First-principles data

| formula | symmetry | system | method | remark | result | observed |
|---|---|---|---|---|---|---|
| ordered In₀.₄Ga₀.₆As₀.₂Sb₀.₈ | Imm2 | - | DFT (r2SCAN) | without LO-TO splitting | highest-frequency Γ mode without LO–TO splitting 228 1/cm | - |
| ordered In₀.₅Ga₀.₅S₀.₂₅Te₀.₇₅ | Pm | - | rVV10 | - | bulk modulus 24 GPa | - |
| MgCu2SiSeTe3 | Cm | - | PBEsol+D3(BJ) | - | calculated band gap E_g 0.5 eV | - |
| CdZn4S5 | R3m | +3.6% shear strain between [0001] and [11-20] | DFT-PBEsol | - | energy difference ΔE with respect to the unstrained lattice 2.004 meV atom⁻¹; tangential stress 0.882 GPa | - |
| ordered GaP₀.₂Sb₀.₈ | R3m | - | PET-OMAD-S (machine-learned potential) | - | cell volume per atom 27 Å³/atom | - |
| MgTa2Zr | P4mm | - | hybrid DFT (HSE06) | doubtful | average v_F 2.724 10⁵ m/s | - |
| HgCu₄ | I4/m | - | DFT (r2SCAN) | - | ρ_calc 11.35 g/cc; mean nearest-neighbor separation 2.562 Å; unit-cell parameter a 6.007 Å; lattice constant c 3.689 Å; Hg-site bond length averaged over the 12 nearest neighbours 2.688 Å | - |
| YAgS₂ | C2/m | - | hybrid DFT (HSE06) | - | cell volume per atom 24 Å³/atom | - |
| rhombohedral perovskite potassium metaniobate | - | strained +1.5% in shear between [11-20] and [1-100] | hybrid DFT (HSE06) | - | calculated band gap E_g 3.8 eV | - |
| MnPSe | Pmn2₁ | - | DFT (r2SCAN) | - | cell volume per atom 14 Å³/atom | - |
| ordered Bi₂Se₀.₅S₁.₅Te | Pm | - | rVV10 | - | harmonic mean of the directional hole effective masses 0.530 m₀; Γ-point frequency of the computational cell's topmost phonon branch 216.8 1/cm; mixing energy relative to Bi₂Se₂Te and Bi₂S₂Te in the R-3m structure 0.603 meV atom⁻¹ | - |
| Ni₃Sn₄ | C2/m | - | DFT (LDA) | - | cell volume per atom 17 Å³/atom | volume 17.86 Å³/atom (diffraction) |